At the MACE-MPA-0 (machine-learned potential) level, InAlSO2 [P1, no. 1] shows a shear modulus (VRH average) of 35.07 GPa, an E_Hill of 89.01 GPa, a Γ-point frequency of the computational cell's topmost phonon branch of 730.5 1/cm, a Poisson's ratio (Voigt–Reuss–Hill average) of 0.269, a polycrystalline longitudinal sound velocity of 5.199 km/s and a transverse elastic wave velocity in the polycrystal of 2.922 km/s.

At the PET-OMAD-S+D3(BJ) (machine-learned potential) level, Mg6P3BrCl2 [R32, no. 155] shows a shear modulus (VRH average) of 17.84 GPa, an E_Hill of 48.31 GPa, a Γ-point frequency of the computational cell's topmost phonon branch of 327.8 1/cm, a mixing enthalpy with respect to P-6m2 Mg2PCl and P-6m2 Mg2PBr of -0.286 meV atom⁻¹ and a Poisson's ratio (Voigt–Reuss–Hill average) of 0.354.

According to MACE-MPA-0 (machine-learned potential), LiZrNbCu [Pmm2, no. 25] has a shear modulus (VRH average) of 24.94 GPa and an E_Hill of 68.29 GPa.

At the MACE-MPA-0+D3(BJ) (machine-learned potential) level, Y2Sc2InN5 [I4mm, no. 107] shows a shear modulus (VRH average) of 128.2 GPa, an E_Hill of 310.8 GPa, a C11 of 372.1 GPa, a C12 of 85.36 GPa, a C13 of 99.96 GPa and a C33 of 307.7 GPa.

At the PBEsol level, Mg3S2Te [P31m, no. 157] shows a shear modulus (VRH average) of 14.97 GPa, an E_Hill of 40.70 GPa, a C11 of 71.41 GPa, a C12 of 41.28 GPa, a C13 of 35.89 GPa and a C33 of 67.09 GPa.

At the MACE-MPA-0 (machine-learned potential) level, Si3Ge5 [P-43m, no. 215] shows a shear modulus (VRH average) of 43.35 GPa, an E_Hill of 109.3 GPa, a mixing energy relative to Si and Ge in the Fd-3m structure of 16.77 meV atom⁻¹, a Poisson's ratio (Voigt–Reuss–Hill average) of 0.261, a Vickers hardness (empirical model) of 6.546 GPa and a polycrystalline longitudinal sound velocity of 5.642 km/s.

According to PBEsol, Sr2ZnTeO6 [Fm-3m, no. 225] has a shear modulus (VRH average) of 73.23 GPa, an E_Hill of 187.4 GPa, a C11 of 224.8 GPa, a C12 of 100.0 GPa, a C44 of 81.50 GPa and a Γ-point frequency of the computational cell's topmost phonon branch of 756.6 1/cm.

At the PBE level, Y2Sc2AlN5 [Cm] shows a shear modulus (VRH average) of 98.03 GPa, an E_Hill of 245.6 GPa and a Poisson's ratio (Voigt–Reuss–Hill average) of 0.253.

At the MACE-MPA-0 (machine-learned potential) level, KTlAg6Se4 [Cm, no. 8] shows a shear modulus (VRH average) of 8.31 GPa, an E_Hill of 22.62 GPa, a Γ-point frequency of the computational cell's topmost phonon branch of 160.8 1/cm, a mixing enthalpy with respect to C2/m KAg3Se2 and C2/m TlAg3Se2 of -0.423 meV atom⁻¹, a Poisson's ratio (Voigt–Reuss–Hill average) of 0.362 and a polycrystalline longitudinal sound velocity of 2.398 km/s.

At the SevenNet-0 (machine-learned potential) level, akimotoite (MgSiO3) [R-3] shows a shear modulus (VRH average) of 109.9 GPa, an E_Hill of 274.4 GPa, a C11 of 410.0 GPa, a C12 of 146.7 GPa, a C13 of 64.05 GPa and a C33 of 305.0 GPa. Measurements on it find a shear modulus of 131 GPa (single crystal, Brillouin spectroscopy), a C11 of 472 GPa (ilmenite, single crystal), a C12 of 168 GPa (ilmenite structure, 298 K), a C13 of 70 GPa (ilmenite structure, 298 K) and a C33 of 382 GPa (ilmenite, single crystal). Measurements on MgSiO3 (phase not stated) find a Young's modulus of 90 GPa (ceramic).

At the PET-OMat-S+D3(BJ) (machine-learned potential) level, Mo2TeS3 [Cm, no. 8] shows a shear modulus (VRH average) of 35.79 GPa, an E_Hill of 89.68 GPa and a Poisson's ratio (Voigt–Reuss–Hill average) of 0.253.

According to EAM (force field), FeCoPdNi [Pmmm, no. 47] has a shear modulus (VRH average) of 52.61 GPa, an E_Hill of 141.8 GPa and a Poisson's ratio (Voigt–Reuss–Hill average) of 0.348.

According to PET-OMat-S (machine-learned potential), NiAgCu2 [I-4m2, no. 119] has a shear modulus (VRH average) of 43.59 GPa, an E_Hill of 118.6 GPa, a C11 of 169.4 GPa, a C12 of 128.5 GPa, a C13 of 125.9 GPa and a C33 of 174.7 GPa.

At the MACE-MPA-0 (machine-learned potential) level, In2GaPAs2 [P3m1, no. 156] shows a shear modulus (VRH average) of 24.91 GPa, an E_Hill of 65.39 GPa, a C11 of 97.67 GPa, a C12 of 39.98 GPa, a C13 of 34.28 GPa and a C33 of 111.2 GPa.

According to PET-OMat-S (machine-learned potential), Ni4InSb [P-6m2, no. 187] has a shear modulus (VRH average) of 30.91 GPa, an E_Hill of 86.53 GPa, a C11 of 211.1 GPa, a C12 of 169.0 GPa, a C13 of 69.53 GPa and a C33 of 261.8 GPa.

At the r2SCAN level, Na4BaSrCd2Sb4 [Pm, no. 6] shows a shear modulus (VRH average) of 15.31 GPa, an E_Hill of 39.38 GPa, a Γ-point frequency of the computational cell's topmost phonon branch of 189.0 1/cm, a mixing enthalpy with respect to Pmc21 Na2SrCdSb2 and Pmc21 Na2BaCdSb2 of 1.696 meV atom⁻¹, a Poisson's ratio (Voigt–Reuss–Hill average) of 0.286 and a polycrystalline longitudinal sound velocity of 3.311 km/s.